Simulation summary

## HfSiC2 (space group P3m1)
PBE results
lattice constant a: 3.314 Å
lattice constant c: 16.70 Å

## AgPS3 (space group C2/m)
r2SCAN results
lattice constant a: 11.24 Å
lattice constant b: 6.996 Å
lattice constant c: 7.064 Å
density: 3.526 g/cm³
mean distance to the nearest neighbour: 2.149 Å
β of the conventional cell: 127.2 °
measured: a = 11.21, b = 6.998 Å (X-ray diffraction, on the paper's own axes)

## 2H-SnS2 (space group P-3m1), Sb substituting for Sn, 1 in 9
PBE+D3(BJ) results
lattice constant a: 3.672 Å
lattice constant c: 5.788 Å
mean distance from the doped site to its 6 nearest neighbours: 2.632 Å
change in volume per atom: 0.076 %

## 4H-SiC, N at the C position (NC) (site 2 of 2), substitution level 1/16
PBE results
lattice constant a: 3.090 Å
lattice constant c: 10.11 Å
mean distance from the doped site to its 4 nearest neighbours: 1.931 Å
change in volume per atom: -0.492 %

## Sb4Se3Te3 (space group Cm)
r2SCAN+D3(BJ) results
lattice constant a: 20.22 Å
lattice constant b: 4.153 Å
lattice constant c: 7.188 Å
density: 6.135 g/cm³
mean distance to the nearest neighbour: 2.914 Å
β of the conventional cell: 96.90 °

## 4H-ZnS, Ga at the Zn position (GaZn) (site 2 of 2), doped with 6.25% gallium
PBE results
lattice constant a: 3.865 Å
lattice constant c: 12.64 Å
mean distance from the doped site to its 4 nearest neighbours: 2.457 Å
change in volume per atom: 1.533 %

## hexagonal NbSi2
r2SCAN results
lattice constant a: 4.794 Å
lattice constant c: 6.575 Å
density: 5.676 g/cm³
mean distance to the nearest neighbour: 2.574 Å
shortest distance between two atoms: 2.556 Å
measured: a = 4.79, c = 6.58 Å (C40), density = 5.6 g/cm³ (hexagonal)

## NiAs-type PtBi, Sn at the Bi position (SnBi), doped with 25% tin
PBEsol results
lattice constant a: 4.304 Å
lattice constant c: 5.486 Å
mean distance from the doped site to its 6 nearest neighbours: 2.819 Å
change in volume per atom: -2.697 %

## LaYAl2O6 (space group Imm2)
PBEsol results
lattice constant a: 5.289 Å
lattice constant b: 7.472 Å
lattice constant c: 5.315 Å

## Cd5S4Se (space group R3m)
PBE results
lattice constant a: 4.227 Å
lattice constant c: 51.83 Å
density: 4.779 g/cm³
mean distance to the nearest neighbour: 2.575 Å
shortest distance between two atoms: 2.561 Å

## IrNi3GeSi3 (space group Pm)
PBEsol results
lattice constant a: 5.230 Å
lattice constant b: 3.384 Å
lattice constant c: 5.784 Å
β of the conventional cell: 90.35 °

## Zr2Sn2S3Se5 (space group P1)
PBE+D3(BJ) results
lattice constant a: 3.740 Å
lattice constant b: 6.467 Å
lattice constant c: 12.48 Å

## CeNi2Ge2 (space group I4/mmm)
PBEsol results
lattice constant a: 4.083 Å
lattice constant c: 9.621 Å
density: 8.342 g/cm³
mean distance to the nearest neighbour: 2.505 Å
shortest distance between two atoms: 2.344 Å
measured: a = 4.15, c = 9.84 Å (CeGa2Al2 (BaAl4) type, X-ray diffraction)

## CdGeO3 (space group R-3c)
r2SCAN results
lattice constant a: 5.274 Å
lattice constant c: 12.92 Å

## In3Ga2As5 (space group Imm2)
PBEsol results
lattice constant a: 4.178 Å
lattice constant b: 20.89 Å
lattice constant c: 5.928 Å
density: 5.511 g/cm³
mean distance to the nearest neighbour: 2.510 Å
mean distance from Ga to its 4 nearest neighbours: 2.473 Å

## MgCuZn4O6 (space group P3m1)
PBE results
lattice constant a: 3.279 Å
lattice constant c: 15.81 Å